First-principles data

[LDA] BeBa3N2O (No. 123): calculated band gap Eg = 0.26 eV
[DD-PBE0] BiTlLi2I4Br2 (No. 1): calculated min. direct gap = 3.741 eV
[r²SCAN] Ni4Li2AsP3 (No. 38): longitudinal sound speed in the polycrystalline material = 5.729 km s⁻¹, vt (polycrystal) = 2.691 km s⁻¹, Debye temperature from elastic wave velocities = 380.4 K
[HSE] TaMoWC3 (No. 174) (remark: without LO-TO splitting): top zone-centre optical mode = 673 cm⁻¹
[r²SCAN] ZrTiPdPtSi2 (I212121): V/N = 17.8 Å³ per atom
[GGA-PBEsol] CaBaSbH (No. 187): V/N = 27.3 Å³ per atom
[HISS] Ag4CaP2 (No. 65): lowest zone-center optical phonon frequency (negative if imaginary) = 69.35 cm⁻¹
[HSE] SnNi2Ta2 (No. 65), on the lattice of Zr2Ni2Sn: calculated band gap Eg = 0.00 eV
[rev-vdW-DF2] rhombohedral trinickel carbide, +2.4% biaxial strain in the (0001) plane: V/N = 9.9 Å³ per atom
[PET-MAD-S 1.6 (machine-learned potential)] Nb4TaHfN6 (No. 187): bulk modulus K = 247 GPa
[r²SCAN] MgScInSi (Pmmm): calculated band gap Eg = 0.00 eV
[HSE] Ga4Co3V (No. 123): bulk modulus K = 191 GPa
[GGA-PBEsol] SnSi5 (I-4m2): formation energy = 0.09 eV/atom
[r2SCAN+rVV10] LiAlSe2 (lithium aluminum diselenide) (No. 115) (remark: without LO-TO splitting): top zone-centre optical mode = 464 cm⁻¹
[HSE] Cu2SiS3 (No. 36), -3% biaxial strain in the (001) plane, other dimensions held (remark: without LO-TO splitting): top zone-centre optical mode = 604 cm⁻¹
[MGGAC] wurtzite gallium monophosphide: calculated band gap Eg = 2.23 eV; vs experimental value: GaP (P63mc): band gap 2.19 eV (nanostructure, film, 10 K, photoluminescence excitation)